Sn3Ge3Si5C [Cm, monoclinic] by PET-OMat-S (machine-learned potential) → formation energy 0.26 eV per atom
Zn2Al3GaSe8 [R-3m] by GAM → formation energy -0.29 eV per atom
ordered TaSe0.25S1.75 [R3m, rhombohedral] by SevenNet-0 (machine-learned potential) (remark: doubtful: it includes the strain energy of another functional's geometry) → formation energy -1.00 eV per atom
CsSnSe3 [P-1, triclinic] by PET-OMAD-S (machine-learned potential) → formation energy -0.68 eV per atom
Ag3O [P-31m] by DFT-r2SCAN → formation energy -0.13 eV per atom
NaAlPb2O6 [R3, rhombohedral] by DFT-HSE06 → formation energy -1.52 eV per atom
Sc3Cu2Ga9 [Immm, orthorhombic] by TM (remark: doubtful: it includes the strain energy of another functional's geometry) → formation energy -0.48 eV per atom
Ni2CuAl [Pmmm, orthorhombic] by optPBE-vdW → formation energy -0.36 eV per atom [experimental value: Ni2CuAl (alloy, Pm-3m): formation enthalpy = -0.4032 eV/atom (high-temperature direct reaction calorimetry)]